First-principles data

vdW-DF-C09 predicts that TaMoNiAl in F-43m (remark: without LO-TO splitting) has a maximum zone-center phonon frequency (no LO-TO splitting) of 314 1/cm.
PET-OMat-S (machine-learned potential) gives Sr2Bi2O7 in C2/m (remark: without LO-TO splitting) a maximum zone-center phonon frequency (no LO-TO splitting) of 650 1/cm.
PET-OMat-S (machine-learned potential) predicts that ZrSiC2 in P3m1 (remark: without LO-TO splitting) has a maximum zone-center phonon frequency (no LO-TO splitting) of 823 1/cm.
PET-MAD-S 1.6 (machine-learned potential) gives BaYCu2Ga2 in P-3m1 (remark: without LO-TO splitting) a maximum zone-center phonon frequency (no LO-TO splitting) of 199 1/cm.
PET-OMat-S (machine-learned potential) gives La2CoPtGa4Al8 in I4/mmm (remark: without LO-TO splitting) a maximum zone-center phonon frequency (no LO-TO splitting) of 333 1/cm.
HSE06 predicts that Mg2ZrNi4Ge in P4/mmm (remark: without LO-TO splitting) has a maximum zone-center phonon frequency (no LO-TO splitting) of 357 1/cm.
PBEsol gives cubic CABB (remark: without LO-TO splitting) a maximum zone-center phonon frequency (no LO-TO splitting) of 175 1/cm. When it is measured, the highest zone-centre phonon is 177.3 cm⁻¹ (single crystal, multi-wavelength Raman spectroscopy).
PBEsol predicts that Ni3Cu2Al in C2/m (remark: without LO-TO splitting) has a maximum zone-center phonon frequency (no LO-TO splitting) of 336 1/cm.
MACE-MPA-0 (machine-learned potential) predicts that HfTi2PdNi3Sb4 in Pm (remark: without LO-TO splitting) has a maximum zone-center phonon frequency (no LO-TO splitting) of 234 1/cm.
PET-OMat-S (machine-learned potential) predicts that Nb2Cu3 in P4/nmm (remark: without LO-TO splitting) has a maximum zone-center phonon frequency (no LO-TO splitting) of 229 1/cm.
SevenNet-0 (machine-learned potential) predicts that LiRuO3 in P21/m (remark: without LO-TO splitting) has a maximum zone-center phonon frequency (no LO-TO splitting) of 743 1/cm.
HISS gives CaOsCoC2 in I-4m2 (remark: without LO-TO splitting) a maximum zone-center phonon frequency (no LO-TO splitting) of 656 1/cm.